Computed values

When rhombohedral Bi2MnTe4 in R-3m (+4.5% axial strain in the [11-20] direction) is calculated with PBE+D3(BJ) (remark: not the ground state), the total magnetic moment per atom is 0.71 μ_B/atom.
When trigonal lanthanum scandium oxide in P3m1 is calculated with PBE, the CBM effective mass is 1.04 mₑ.
We ran PBEsol+D3(BJ) on cubic GaLi in Fd-3m and found that its cell volume per atom is 14.0 Å³ per atom. Measurements on GaLi (Fd-3m) find a volume of 14.54 Å³/atom (diffraction).
We ran PBE on hexagonal CN4TaW4 in P-6m2 ((0001) biaxial strain, ε = +3%) and found that its unit-cell parameter a is 2.992 Å, its c is 14.13 Å, its volumetric mass density is 14.92 g cm⁻³, its mean nearest-neighbour distance is 2.222 Å, its d_min(Ta–first shell) is 2.249 Å and its distance from tantalum to the furthest atom in its first coordination sphere is 2.249 Å.
We ran PBE on monoclinic AsIn8P7 in Cm ((010) biaxial strain, ε = -2%) and found that its CBM effective mass is 0.04 mₑ.
When Ca2ZnO2Cl2 in I4/mmm is calculated with LDA (remark: doubtful: it includes the strain energy of another functional's geometry), the formation energy is -2.53 eV/atom.
We ran r²SCAN on hexagonal carborundum in P6_3/mmc (external pressure of 10 GPa) and found that its cell volume per atom is 8.0 Å³ per atom. Experiment gives SiC (27-layer polytype, R3m) at ambient pressure a volume of 10.34 Å³/atom (diffraction).
We ran RPBE on spinel Co2S4Zn and found that its calculated smallest valence-to-conduction band gap at the same k-point is 0.595 eV.
When tetragonal Ge5N8Si in I-4 is calculated with MACE-MPA-0+D3(BJ) (machine-learned potential), the modulus of rigidity (Hill average) is 96.40 GPa, the E_Hill is 248.5 GPa, the elastic constant C11 is 275.6 GPa, the elastic constant C12 is 156.4 GPa, the elastic constant C13 is 155.7 GPa and the elastic constant C33 is 276.8 GPa.
We ran PBEsol on monoclinic Al4As3Sb in Cm ((010) biaxial strain, ε = +0.5%) and found that its harmonic average of the effective mass of holes over crystal directions is 0.204 mₑ.
We ran r2SCAN+rVV10 on tau-MnAl in P4/mmm and found that its elastic constant C12 is 17.74 GPa, its elastic constant C13 is 88.09 GPa, its elastic constant C33 is 124.6 GPa, its elastic constant C44 is 130.3 GPa and its largest on-site spin moment is 2.746 μ_B. In experiments on MnAl (τ, P4/mmm), the ordered moment is 1.94 μB (for Mn).
We ran PET-OMAD-S (machine-learned potential) on monoclinic Pt5Se4 in P2_1/c and found that its formation energy is -0.32 eV/atom. Measurements on Pt5Se4 (P21/c) find a formation enthalpy of -241.67 kJ/mol.
We ran LDA on orthorhombic Cl4CoLi2 in Cmmm and found that its largest on-site spin moment is 2.465 μ_B. In experiments on it, the ordered moment is 2.19 μB (low temperature orthorhombic, for Co, 3.5 K, neutron powder diffraction).
We ran HSE06 on TaWCrN3 in P3m1 and found that its largest on-site spin moment is 2.126 μ_B.
We ran LDA on cubic cobalt metal in Fm-3m and found that its total magnetic moment per atom is 1.54 μ_B/atom. Experimentally, it has a saturation moment per atom of 1.8 μB (fcc).
When rhombohedral BiSbSe2Te in R3m (under biaxial strain of +1.5% in the (0001) plane, other dimensions fixed) is calculated with revPBE+D3, the calculated VBM–CBM gap is 0.40 eV. In the lab, unstrained BiSbSe2Te (phase not stated) shows a band gap of 0.3 eV (single crystal, approximate, bulk gap of topological insulator).
When HfNb3O8 in Pmmm (+0.8% biaxial strain in the (001) plane) is calculated with r²SCAN, the distance from hafnium to the furthest atom in its first coordination sphere is 2.068 Å and the strain component in the direction normal to (001) is -0.402 %.
We ran AM05 on monoclinic Ag3In2Sn2 in C2/m and found that its N(E) within ~0.2 eV of EF is 0.332 states/eV per atom.
We ran r²SCAN on trigonal HfN3NbTa in P3m1 (remark: doubtful: it includes the strain energy of another functional's geometry) and found that its formation energy is -1.33 eV/atom.
We ran PBE on orthorhombic Ca2O5V2 in Pbam (+1.2% axial strain in the [100] direction) (remark: not the ground state) and found that its cell volume per atom is 12.0 Å³ per atom.
When FeSi-type AlPt (external pressure of 8 GPa) is calculated with LAK, the calculated VBM–CBM gap is 0.00 eV. Experimentally, AlPt (cubic chiral B20 (FeSi type), P213) at ambient pressure has a band gap of 0 eV (metallic, no gap).
We ran PET-OMat-S (machine-learned potential) on Cs4PbSnSe6 in Cm (+3% biaxial strain in the (001) plane, other dimensions held) and found that its energy relative to the unstrained structure is 4.869 meV atom⁻¹ and its average of the two in-plane principal stresses (tension taken as positive) is 0.545 GPa.
When cubic copper dioxide in Fd-3m is calculated with PBE, the total magnetic moment per atom is 0.33 μ_B/atom.
We ran r²SCAN on orthorhombic Ge2O8SiSn in Imm2 (external pressure of 8 GPa) and found that its distance from silicon to the furthest atom in its first coordination sphere is 1.832 Å and its relative change in volume ΔV/V0 is -2.978 %.